DFT results

CaMg$_3$ (space group Fm$\bar{3}$m, #225), Au$_{\mathrm{Mg}}$ (next to 8 Mg), sublattice concentration 1/24; GGA-PBEsol; density of states within about 0.4 eV of the Fermi level 0.528 states/eV per atom
VW$_2$(001) slab (space group Fmmm, #69), 13.0 Å thick film; GGA-PBEsol; theoretical band gap 0.00 eV
AlIn$_3$N$_4$ (space group P6$_3$mc, #186); GGA-PBEsol; density 6.309 g/cm³; mean distance to the nearest neighbour 1.988 Å; lattice constant a 6.841 Å; lattice constant c 5.552 Å; mean distance from Al to its 4 nearest neighbours 1.909 Å; mean distance from In to its 4 nearest neighbours 2.157 Å
NbMo (space group Cmmm), (100) surface, 4.8 Å film; GGA-PBE; mean distance to the nearest neighbour 2.671 Å; distance between the film's outermost nuclei 2.951 Å; shortest distance between two atoms 2.648 Å
WMoCuAl$_5$ (space group P4/mmm, #123); GGA-PBE; density of states within about 0.4 eV of the Fermi level 0.171 states/eV per atom
Cu$_2$NiO$_4$ (space group Imma, #74); GGA-PBE; density of states within about 0.4 eV of the Fermi level 0.690 states/eV per atom
PbSnS$_2$ (space group P2$_1$/m, #11), 2D slab, number of layers: 1; rev-vdW-DF2 (remark: doubtful); electron effective mass 1.20 m_e
LuYO$_3$ (space group P3m1, #156), Sc$_{\mathrm{Lu}}$, sublattice concentration 1/6; GGA-PBEsol; theoretical widest gap near the Fermi level 4.164 eV; theoretical gap between filled and empty levels 4.164 eV
SnGe (space group P-3m1); PET-MAD-S 1.6 (machine-learned potential); formation energy 0.13 eV/atom
Ge$_5$SiN$_8$ (space group F$\bar{4}$3m, #216); MACE-MPA-0 (machine-learned potential); formation energy -0.12 eV/atom
platinum (Pt), (001)-oriented slab, ≈10 Å thick, Pt → Ni substitution at the outermost Pt sites; GGA-PBE; work function 4.63 eV
delafossite CuInO2 (space group R-3m); SevenNet-l3i5 (machine-learned potential); volume 14.2 Å³/atom [observed: volume = 13.60 Å³/atom (diffraction)]
MoSeTe (space group P-3m1); GLLB-SC; hole mass (harmonic mean over directions) 1.109 m_e
VW$_2$CN$_2$(010) slab (space group Amm2, #38), 7.1 Å thick film; GGA-PBEsol; theoretical band gap 0.00 eV
Sr$_4$HfTiZr$_2$O$_{12}$ (space group P4/m, #83); PBEsol+U (remark: doubtful: the cell and its end members may not have kept one structure); energy of mixing from Sr2HfZrO6 and Sr2TiZrO6 in the P4/mcc structure -0.209 meV/atom
NbZrTi$_2$Si$_4$ (space group Pm, #6), Ge$_{\mathrm{Si}}$ (site 1 of 4), 6.25% Ge doping; LDA; density of states within about 0.4 eV of the Fermi level 0.443 states/eV per atom
Pb4Sn2SeSTe4 (space group Cm); r²SCAN; electron effective mass 0.18 m_e
Ga$_3$PAsSb(010) slab (space group Cm, #8), 6.2 Å thick film; PBE+D3(BJ); electron affinity 4.68 eV
Sc$_3$B$_2$AlN$_6$ (space group Cm, #8); MACE-MPA-0 (machine-learned potential); volume 12.0 Å³/atom
rhombohedral BiAlO$_3$; PBE+D3(BJ); theoretical smallest direct gap 3.034 eV
chalcopyrite BeGeP$_2$, B$_{\mathrm{Be}}$, sublattice concentration 1/8; revPBE (remark: doubtful: it includes the strain energy of another functional's geometry); substitution energy 1.39 eV
fluorite-type cobalt disilicide (space group Fm$\bar{3}$m, #225); LDA; formation energy -0.61 eV/atom [observed: formation enthalpy = -24.6 kcal/mol (298 K)]
Al6As2PSb3 (space group Cm); MACE-MPA-0 (machine-learned potential); formation energy -0.30 eV/atom
full-Heusler CrCo$_2$Al(110) slab, 6.0 Å thick film; GGA-PBEsol (remark: doubtful); mean distance to the nearest neighbour 2.379 Å; distance between the film's outermost nuclei 4.365 Å; shortest distance between two atoms 2.317 Å